We ran HSE06@PBE on TaSbO$_5$ in P2/m, monoclinic and found that its computed band gap is 2.15 eV.
When ZnSiN$_2$ in P-6m2, hexagonal is calculated with SCAN, the computed band gap is 0.00 eV.
We ran DFT-PBE on Al$_3$P$_2$As in P3m1, trigonal (ε_[0001] = +0.75%, uniaxial) and found that its computed band gap is 1.36 eV.
We ran DFT-HSE06 on 51R-SiC and found that its computed band gap is 2.89 eV. As measured, SiC (8-layer polytype, P63mc) has a band gap of 2.8 eV (optical).
When tausonite (SrTiO$_3$) is calculated with PBE0, the computed band gap is 4.07 eV. In the lab, SrTiO3 (Pm-3m) shows a band gap of 3.2 eV (298 K).
We ran PBE0@PBE on InAl$_3$O$_6$ in R3, rhombohedral and found that its computed band gap is 6.21 eV.
When rock salt GdN (under biaxial strain of +1% in the (110) plane) is calculated with PBEsol+D3, the computed band gap is 0.00 eV. In experiments on GdN (Fm-3m), the band gap is 0.95 eV (film, 95 nm, optical absorption).
When AlB$_5$P$_6$ in Pm, monoclinic is calculated with DFT (LDA), the computed band gap is 0.35 eV.
We ran GW (G₀W₀@PBE) on PbGeC$_2$ in P3m1, trigonal and found that its computed band gap is 0.67 eV.
When WMoS3Se in P3m1 (-1% biaxial strain in the (0001) plane) is calculated with GFN1-xTB (tight binding), the computed band gap is 0.91 eV.
When PbSi2 in P3m1 (on the lattice of SnSi2) is calculated with revPBE, the computed band gap is 0.00 eV.
When NaMgF$_3$ in Pnma, orthorhombic is calculated with DFT-PBE, the computed band gap is 7.04 eV.
We ran PBE0@PBE on cubic GaAs (sheared by +6.75% between the [110] and [001] axes) and found that its computed band gap is 1.04 eV. When unstrained GaAs (sphalerite, F-43m) is measured, the band gap is 1.43 eV (at Γ).
We ran DFT-HSE06 on YTaBr7Cl in P1 (+2.4% biaxial strain in the (100) plane, other dimensions held) and found that its computed band gap is 2.41 eV.
We ran DFT-HSE06 on MgSnN$_2$ in R3m, rhombohedral and found that its computed band gap is 0.73 eV. Experiment gives MgSnN2 (alloy, Fm-3m) a band gap of 2.3 eV.
When yellow TlI is calculated with HSE06@PBE, the computed band gap is 2.52 eV. Experiment gives it a band gap of 2.79 eV.
We ran DFT-PBEsol on Zr$_2$CN in R-3m, rhombohedral (under biaxial strain of +0.75% in the (0001) plane) and found that its computed band gap is 0.00 eV.
When SnS$_2$O$_6$ in Pa-3, cubic is calculated with optB86b-vdW, the computed band gap is 2.06 eV.
We ran DFT-PBEsol on LiC in Immm, orthorhombic (under biaxial strain of +2.4% in the (001) plane) and found that its computed band gap is 3.34 eV.
We ran HSE06@PBE on WSSe in P-6m2, hexagonal and found that its computed band gap is 1.00 eV. In the lab, WSSe (P3m1) shows an optical gap of 1.84 eV (film, 1 layer, photoluminescence band centre).
When HfO2 in P-3m1 (+5.4% shear strain between [11-20] and [0001]) is calculated with GW (G₀W₀@PBE), the computed band gap is 6.31 eV. As measured, unstrained HfO2 (phase not stated) has a band gap of 5.68 eV (approximate value).
When AuHg$_3$ in Pm-3n, cubic is calculated with optB88-vdW, the computed band gap is 0.00 eV.
We ran GFN1-xTB (tight binding) on ZrTi$_3$O$_8$ in Immm, orthorhombic (+2% (001) biaxial strain, out-of-plane dimension fixed) and found that its computed band gap is 1.62 eV.
We ran DFT (LDA) on Tl$_3$Al in P-6m2, hexagonal and found that its computed band gap is 0.00 eV.
We ran DFT-PBE on orthorhombic CaHfO3 in Pnma (+1% biaxial strain in the (100) plane) and found that its computed band gap is 4.74 eV.
When BeZnSeTe in Pmm2, orthorhombic (under biaxial strain of +1.2% in the (100) plane) is calculated with HSE06@PBE, the computed band gap is 2.05 eV.
We ran GW (G₀W₀@LDA) on 1T-HfSe2 in P-3m1 (+1.5% biaxial strain in the (0001) plane) and found that its computed band gap is 0.82 eV. Experimentally, unstrained HfSe2 (P-3m1) has a band gap of 1.13 eV.
We ran HSE06@PBE on GeSi$_2$N$_4$ in Pm, monoclinic (under biaxial strain of -1.5% in the (100) plane) and found that its computed band gap is 5.17 eV.
When ScYAlN$_3$ in P3m1, trigonal is calculated with GW (G₀W₀@PBE), the computed band gap is 1.06 eV.
When BiPF10 in P-1 (+3% biaxial strain in the (010) plane) is calculated with HSE06@PBE, the computed band gap is 3.93 eV.
We ran DFT-PBEsol on HfV$_4$N$_5$ in Immm, orthorhombic and found that its computed band gap is 0.00 eV.
When cubic PbZrO$_3$ in Pm-3m, cubic (at p = 12 GPa) is calculated with DFT-PBE, the computed band gap is 2.47 eV.